Computed values

Calculations on an atomically thin sheet of δ-gallium selenide (P6<sub>3</sub>mc) (2-layer) with r²SCAN+D3(BJ)-ATM yield an energy of cleavage of 0.22 J m-2.
Calculations on IrRu<sub>5</sub> (R32) with r²SCAN yield a length of lattice vector a of 4.699 Å and a c of 12.86 Å.
With GGA-PBE, we obtain for the (010) surface of FeCo (Cmmm) (8.1 Å film) a spin polarization near the Fermi level of -68.93 % and a largest local spin magnetic moment μ<sub>spin</sub> of 2.867 Bohr magnetons.
Calculations on the zincblende aluminum phosphide(110) surface (9.7 Å thick film) with r²SCAN yield an E<sub>vac</sub> − E<sub>CBM</sub> of 4.63 eV.
Calculations on C49 hafnium disilicide (Cmcm) with GGA-PBEsol yield a length of lattice vector a of 3.654 Å, a lattice parameter b of 14.38 Å, a c of 3.636 Å, a calculated density of 8.160 g/cm3, a mean nearest-neighbour distance of 2.554 Å and a shortest interatomic distance of 2.409 Å. When it is measured, a = 3.672, b = 14.57, c = 3.641 Å (diffraction, on the paper's own axes) and the density is 7.98 g/cm³ (theoretical density).
Calculations on a sheet of SiSSe (P3m1) (2 layers) with PBE+D3(BJ) yield an electron band mass of 0.26 m_e.
With GGA-PBE, we obtain for a (100) film of IrTe2 (about 10 Å thick, with S for the outermost Te) a workfunction of 5.26 eV.
With EAM (force field), we obtain for Fe<sub>3</sub>Ni<sub>2</sub>Pt (Cmmm) (remark: without LO-TO splitting) a highest phonon wavenumber at q = 0 (without LO–TO splitting) of 285 1/cm.